MoW₂SiC₄ (P3m1), ordered P3m1 structure with 40% unlike-atom pairs
functional: HSE
density of states N(E) averaged over approximately E_F ± 0.4 eV: 0.453 states/eV per atom

Cu₅Lu (P6/mmm)
functional: GGA-PBEsol
E_f: -0.17 eV atom⁻¹
experiment: Cu5Lu (F-43m): formation enthalpy = -112.8 kJ/mol, or -0.1948 eV/atom (powder, direct synthesis calorimetry)